DFT results

crystal & space group & case & functional & volume [Å³ per atom] & experimental value \\
\hline
gahnite (ZnAl2O4) & - & -2.4% biaxial strain in the (001) plane & PET-OMAD-S+D3(BJ) (machine-learned potential) & 9.1 & unstrained ZnAl2O4 (Fd-3m): volume 9.44 Å³/atom (diffraction) \\
wurtzite LiI & - & - & CHGNet 0.3.0 (machine-learned potential) & 33.8 & LiI (Fm-3m): volume 27.00 Å³/atom (diffraction) \\
RhGe & F-43m & - & DFT (PBE) & 20.9 & RhGe (Pnma): volume 15.01 Å³/atom (diffraction) \\
tetragonal ZrMoC2 & P4/mmm, #123 & - & r2SCAN meta-GGA & 11.6 & - \\